Q: What does PET-MAD-S 1.6 (machine-learned potential) give for orthorhombic Zr3GeO8 [#71] ([010] axis strained uniaxially by -2%)?
A: The atomic volume is 11.8 Å3/atom.
Measurements on unstrained Zr3GeO8 (I-42m) find a volume of 10.91 Å³/atom (diffraction).

Task: estimate the DFT-PBEsol result for rhombohedral Li4Fe3NiO8 [#166] ((0001) plane strained biaxially by -1.2%).
Answer: atomic volume 7.9 Å3/atom

Q: What does DFT-PBEsol give for rhombohedral CuBiTe2 [#166]?
A: The atomic volume is 25.7 Å3/atom.

Q: What does PET-OMAD-S (machine-learned potential) give for rhombohedral H2SnWO6 [#148]?
A: The atomic volume is 8.9 Å3/atom.

Task: estimate the GFN1-xTB (tight binding) result for NbW2MoSe8 [Imm2].
Answer: atomic volume 18.7 Å3/atom

Task: estimate the DFT-PBE result for Y3Sc2GaN6 [P3m1].
Answer: atomic volume 12.8 Å3/atom

Q: What does DFT (LDA) give for InAlN2 [I-42d]?
A: The atomic volume is 12.4 Å3/atom.

Q: What does DFT-r2SCAN give for orthorhombic Hf2ZrTiO8 [#25] (under 3 GPa pressure)?
A: The atomic volume is 10.6 Å3/atom.

Q: What does DFT-PBEsol give for monoclinic Sn4S5Se3 [#8] ((100) plane strained biaxially by -3%)?
A: The atomic volume is 23.5 Å3/atom.

Q: What does MACE-MPA-0 (machine-learned potential) give for Cu3Au-type MnPt3?
A: The atomic volume is 15.2 Å3/atom.
Experiment gives MnPt3 (Pm-3m) a volume of 14.80 Å³/atom (diffraction).

Task: estimate the DFT-PBEsol result for rhombohedral Nd2Li3Ag [#166] ([0001] axis strained uniaxially by +1%).
Answer: atomic volume 22.2 Å3/atom

Q: What does GFN1-xTB (tight binding) give for monoclinic InGa3O6 [#8] ((010) plane strained biaxially by -1%)?
A: The atomic volume is 11.7 Å3/atom.

Task: estimate the DFT-PBE result for orthorhombic PbHg2ZnTe4 [#25] ((001) plane strained biaxially by +1%).
Answer: atomic volume 38.2 Å3/atom

Task: estimate the SevenNet-0 (machine-learned potential) result for tetragonal RbInCuN2 [#115].
Answer: atomic volume 19.7 Å3/atom

Task: estimate the DFT-r2SCAN result for rock-salt cadmium telluride ([110] axis strained uniaxially by -2.25%).
Answer: atomic volume 27.9 Å3/atom
Experimentally, unstrained CdTe (F-43m) has a volume of 34.01 Å³/atom (diffraction).

Q: What does DFT-PBE give for rhombohedral HfTaV4 [#166] ((11-20) plane strained biaxially by -4.5%)?
A: The atomic volume is 15.3 Å3/atom.